compound	symmetry	system	theory	remark	result	experiment
Al2Cs2P2S	No. 12	+2% biaxial (001) strain at constant perpendicular cell length	DFT-r2SCAN	without LO-TO splitting	highest optical phonon frequency at Γ 418 cm⁻¹	-
Bi2Sb2S3Te3	No. 166	-	PET-MAD-S 1.6+D3(BJ) (machine-learned potential)	-	volume per atom 29.4 Å3/atom	-
Ga2V4CN	No. 164	-	optB88-vdW	doubtful: the average over energy may be far from the value at the Fermi level itself, and can even change the other way	average DOS within approximately ±0.2 eV of the Fermi level 0.660 states/eV per atom	-
NaRhSe2	R-3m	-	HISS	-	bulk modulus 63 GPa	-
TaBaO3	No. 221	-	LDA+SOC	-	volume per atom 13.3 Å3/atom	-
CoAsS	No. 31	-	optB88-vdW	-	volume per atom 15.1 Å3/atom	CoAsS (Pca21): volume = 14.49 Å³/atom (diffraction)
B2 FeSi	-	-	DFT-r2SCAN	-	lattice parameter along the a axis 2.729 Å; ρ 6.859 g/cm^3; mean nearest-neighbor separation 2.363 Å; mean interatomic distance between iron and its 8 nearest neighbouring atoms 2.363 Å	FeSi (P213): density = 6.1 g/cm³ (300 K); FeSi (Pm-3m): a = 2.77 Å (film, X-ray diffraction)
HfSnO	P3m1	-	DFT-PBEsol	-	volume per atom 20.5 Å3/atom	-
AlPTe3Se	No. 1	-	DFT-r2SCAN	-	ρ 4.443 g/cm^3; mean nearest-neighbor separation 2.390 Å; lattice parameter along the a axis 6.172 Å; b lattice parameter 6.295 Å; c-axis lattice parameter 6.589 Å; average Te-site bond length (2 nearest neighbors) 2.562 Å	-
Na3H2F	I4/mmm	-	r2SCAN+D4	-	highest Γ-point phonon frequency of the simulation cell 928.3 cm⁻¹	-
AlRbSiO4	No. 82	-	PET-MAD-S 1.6 (machine-learned potential)	without LO-TO splitting	highest optical phonon frequency at Γ 1027 cm⁻¹	-
AgCaI2Br	No. 5	-	DFT-PBEsol	-	bulk modulus 26 GPa	-
Mn2LaGe2N	No. 65	-	optB86b-vdW	doubtful: it includes the strain energy of another functional's geometry	formation enthalpy -0.61 eV/atom	-
PdV2BaO8	No. 147	-	AM05	-	average high-frequency dielectric constant 5.684; polarization-averaged long-wavelength refractive index 2.384; n_e − n_o -0.318	-
SnPb2MgS4	No. 10	-1.2% uniaxial deformation along [100]	DFT-r2SCAN	without LO-TO splitting	highest optical phonon frequency at Γ 249 cm⁻¹	-
AuPd	P3m1	-	DFT-r2SCAN	-	calculated band-gap energy 0.00 eV	-
VInO2	R-3m	-	DFT-PBEsol	-	formation enthalpy -1.76 eV/atom	-
InGaV2O8	C2/m	-	PBEsol+DMFT	-	largest persistent d-electron local moment in the paramagnet 0.000 μ_B; maximum equal-time d-shell moment 1.475 μ_B	-
Sr3BAsO3	No. 194	-	DFT-r2SCAN	-	lowest q = 0 optical phonon frequency ν_opt (minus sign if imaginary) 61.24 cm⁻¹; average high-frequency dielectric constant 4.545; polarization-averaged long-wavelength refractive index 2.132; n_e − n_o -0.088	-
Zn2Cd2BeS5	No. 44	-	DFT-PBEsol	-	formation enthalpy -0.76 eV/atom	-
AgSrP	No. 194	constrained to the BaAgP lattice	PBEsol+D3(BJ)	-	calculated band-gap energy 0.00 eV	-
YBaSe2F	No. 123	-	BEEF-vdW	-	volume per atom 28.0 Å3/atom	-
Heusler InPd2Mn	-	P = 5 GPa	DFT-PBEsol	-	volume per atom 15.2 Å3/atom	-
TiPtTe3S	No. 156	-	r2SCAN+D3(BJ)	without LO-TO splitting	highest optical phonon frequency at Γ 273 cm⁻¹	-
Zn3CdTe4	No. 25	-	MACE-MPA-0 (machine-learned potential)	-	volume per atom 31.5 Å3/atom	-
PbNiCoCd	No. 216	constrained to the CdRhNiPb lattice	r2SCAN-L	-	total magnetic moment per atom 0.38 Bohr magnetons per atom	-
TlHfS2Cl	P21/m	+3% uniaxial strain along [010], other dimensions held	DFT (LDA)	-	calculated band-gap energy 1.33 eV	-
MgCdZn2S4	P-42m	-1% biaxial strain in the (001) plane	DFT (LDA)	-	volume per atom 20.5 Å3/atom	-
CuLuSi	No. 194	-	DFT-r2SCAN	-	volume per atom 17.4 Å3/atom	volume = 17.33 Å³/atom (diffraction)
Al3Zr2Hf2	No. 191	-	PET-OMat-S (machine-learned potential)	without LO-TO splitting	highest optical phonon frequency at Γ 416 cm⁻¹	-
WYN3	No. 6	(001)-plane biaxial strain: +1.2%	PET-OMat-S (machine-learned potential)	-	volume per atom 15.8 Å3/atom	-
Na2Rb2SeTe	No. 99	constrained to the K2Na2SeTe lattice	DFT-r2SCAN	-	mean nearest-neighbor separation 3.133 Å; mean radius of the first coordination shell around the rubidium site 3.755 Å	-